Al2Li3 (R-3m, #166), biaxial ε_∥ = +3%, (0001) plane
functional: PBEsol
volume: 17.0 Å³ per atom

Al5P4As (I-4)
functional: PBEsol
density: 2.651 g/cm³
mean distance to the nearest neighbour: 2.377 Å
lattice constant a: 8.711 Å
lattice constant c: 5.510 Å
mean distance from the Al site to its 4 nearest neighbours: 2.386 Å

SnInCuO4 (Pmc2_1, #26), external pressure of 5 GPa
functional: TPSS
density of states within about 0.4 eV of the Fermi level: 0.188 states/eV per atom

2H-WSe2 (P6_3/mmc, #194), biaxial ε_∥ = -2.25%, (0001) plane
functional: HSE06@PBE
calculated band gap: 1.31 eV
experimental value: unstrained WSe2 (2H, P63/mmc): band gap 1.2 eV (bulk, indirect)

MoW2O9 (Cmmm, #65)
functional: PBEsol
formation energy: -2.11 eV per atom

α-MnO2, AFM, alternating (001) planes
functional: PBE+U
largest spin moment on one atom: 2.927 μB
experimental value: MnO2 (rutile, P42/mnm): ordered moment 2.34 μB (for Mn, neutron scattering)

GaInSe2, 2D sheet, uniaxial ε = -1% along the shortest lattice translation
functional: HSE06@PBE
calculated band gap: 2.49 eV

GaAl2In3Se4Te2, 2D sheet, uniaxial ε = +1.5% along the shortest lattice translation
functional: PBEsol
transverse strain in the plane: -0.388 %

PbCd2 (P6_3/mmc, #194), external pressure of 6 GPa
functional: PBE
density of states within about 0.2 eV of the Fermi level: 0.414 states/eV per atom

Ba3HfZrO7 (I4mm)
functional: PBE
calculated band gap: 3.13 eV

AlCuCoTi (P4mm, #99)
functional: PBEsol
volume: 12.7 Å³ per atom

Sn3CdO4, 2D sheet, ΔL/L_0 = +2% along the in-plane direction orthogonal to a shortest lattice vector, other dimensions clamped
functional: PBEsol
remark: doubtful
electron effective mass: 2.25 electron masses

HfNiGe (F-43m), +1% biaxial strain in the (001) plane
functional: PBEsol
density: 10.50 g/cm³
mean distance to the nearest neighbour: 2.515 Å
shortest distance from Hf to its first shell of neighbours: 2.515 Å
longest distance from Hf to its first shell of neighbours: 2.515 Å
strain normal to the (001) plane: -0.714 %

HgPt5P (P4/mmm, #123)
functional: PET-OMAD-S (machine-learned potential)
volume: 15.6 Å³ per atom

TaNb4N5 (P-6m2), +2% uniaxial strain along [11-20]
functional: PBEsol
density of states within about 0.2 eV of the Fermi level: 0.097 states/eV per atom
energy relative to the unstrained cell: 6.408 meV/atom
uniaxial stress, positive in tension: 9.890 GPa

Zn2Hg3Cd3Se8 (Cmm2, #35), biaxial ε_∥ = +2.4%, (001) plane
functional: r²SCAN
lowest optical phonon at the zone centre (negative if imaginary): 19.14 cm⁻¹

PbGeC2 (P-4m2, #115)
functional: r²SCAN
volume: 14.9 Å³ per atom

GaNi2Fe6Lu3 (P6_3/mmc, #194)
functional: PBE
volume: 14.7 Å³ per atom

MgZn (Pm-3m), at 2.5 GPa
functional: LDA
volume: 15.7 Å³ per atom

MoSeTe (P-6m2, #187), biaxial ε_∥ = -2.4%, (0001) plane
functional: rev-vdW-DF2
volume: 22.0 Å³ per atom

K4SbTaO6 (P3), -3% uniaxial strain along [0001]
functional: SevenNet-l3i5+D3(BJ) (machine-learned potential)
remark: without LO-TO splitting
highest zone-center phonon: 786 cm⁻¹

CuPt (Pm-3m, #221)
functional: MEAM (force field)
energy relative to the P3m1 structure: 105.0 meV/atom

β-tin Si (I4_1/amd, #141), uniaxial strain ε = -2.4% along [110]
functional: PET-OMAD-S (machine-learned potential)
remark: without LO-TO splitting
highest zone-center phonon: 359 cm⁻¹
experimental value: unstrained Si (Fd-3m): highest zone-centre phonon 520 cm⁻¹ (Raman scattering)

Hg2SSe (Cm, #8), biaxially strained by +2.4% in the (001) plane, cell otherwise fixed
functional: LDA
energy relative to the unstrained cell: 11.61 meV/atom
mean in-plane stress, positive in tension: 2.787 GPa